With DFT-r2SCAN, we obtain for CaNiGe (space group No. 62) (NM calculation) a volume per atom of 18 Å³/atom.
Calculations on YRh2B2 (space group No. 70) with DFT-r2SCAN yield a volume per atom of 14 Å³/atom.
Calculations on AgHg4O4F (space group No. 15) with r²SCAN+rVV10 yield a volume per atom of 15 Å³/atom.
With DFT-r2SCAN, we obtain for KCuF6 (space group No. 148) a volume per atom of 13 Å³/atom.
With r²SCAN+D4, we obtain for AuI2 (space group C2/m) a volume per atom of 37 Å³/atom.
Calculations on Eu2Ir2Si (space group No. 15) with DFT-r2SCAN yield a volume per atom of 21 Å³/atom.
Calculations on MnFe2P6 (space group Pnnm) with DFT-PBE yield a volume per atom of 13 Å³/atom.
Calculations on Li5TiP3 (space group No. 44) with DFT-r2SCAN yield a volume per atom of 17 Å³/atom.
Calculations on ZrCrP (space group No. 139) with DFT-r2SCAN yield a volume per atom of 15 Å³/atom.
Calculations on KVF4 (space group Pnma) with r²SCAN+U yield a volume per atom of 15 Å³/atom.
With DFT-r2SCAN, we obtain for Sr3Cu4As4 (space group Immm) a volume per atom of 20 Å³/atom.
With r²SCAN+rVV10, we obtain for KNb3O4N2 (space group No. 38) a volume per atom of 16 Å³/atom.
With r²SCAN+rVV10, we obtain for ordered Zr0.5Ti0.5O2 (space group No. 13) a volume per atom of 11 Å³/atom.
With DFT-r2SCAN, we obtain for ST12 silicon a volume per atom of 18 Å³/atom. In experiments on Si (Fd-3m), the volume is 20.02 Å³/atom (298 K, diffraction).
Calculations on Ga4B9N9Se4 (space group P3m1) with r²SCAN+rVV10 yield a volume per atom of 14 Å³/atom.
Calculations on Ca2CdP2 (space group No. 36) with DFT-HSE06 yield a volume per atom of 24 Å³/atom. In experiments on it, the volume is 23.95 Å³/atom (296 K, diffraction).
With r²SCAN+rVV10, we obtain for LiCa4B3N6 (space group No. 229) a volume per atom of 13 Å³/atom. In the lab, it shows a volume of 12.86 Å³/atom (diffraction).
Calculations on Mg(H5O2)F3·4H2O (space group P-1) with r²SCAN+D3 yield a volume per atom of 8 Å³/atom.
With DFT-r2SCAN, we obtain for molybdenum mononitride (space group No. 194) a volume per atom of 10 Å³/atom. Experiment gives MoN (P63mc) a volume of 10.01 Å³/atom (diffraction).
With r²SCAN+rVV10, we obtain for CuMo3S4 (space group P-1) a volume per atom of 17 Å³/atom.
Calculations on CoO(OH)·H2O (space group No. 1) (NM calculation) with r²SCAN+rVV10 yield a volume per atom of 7 Å³/atom.
With DFT-r2SCAN, we obtain for HfTi2Cr3Ge3 (space group Pnma) a volume per atom of 16 Å³/atom.
With DFT-r2SCAN, we obtain for aluminum phosphate (space group No. 152) a volume per atom of 16 Å³/atom. Experiment gives AlPO4 (P-43n) a volume of 20.21 Å³/atom (20 K, diffraction).
With r²SCAN+rVV10, we obtain for K2CaY2S5 (space group R3m) a volume per atom of 25 Å³/atom.
Calculations on ZrOsAs (space group P-62m) with DFT-r2SCAN yield a volume per atom of 17 Å³/atom.
With r²SCAN+U, we obtain for Na2VSiO5 (space group No. 129) a volume per atom of 12 Å³/atom.
With DFT-PBE, we obtain for ThNiGe (space group No. 186) a volume per atom of 20 Å³/atom.
With DFT-r2SCAN, we obtain for La2MnFe3Si4 (space group No. 21) a volume per atom of 17 Å³/atom.
Calculations on LiBaI3 (space group Cmcm) with DFT-r2SCAN yield a volume per atom of 37 Å³/atom.
Calculations on Li3Ga3SnGe2 (space group No. 186) with DFT-r2SCAN yield a volume per atom of 18 Å³/atom.
Calculations on MnZnAs (space group No. 129) with DFT-r2SCAN yield a volume per atom of 16 Å³/atom.
Calculations on CsNaSnSe3 (space group No. 63) with r²SCAN+rVV10 yield a volume per atom of 32 Å³/atom.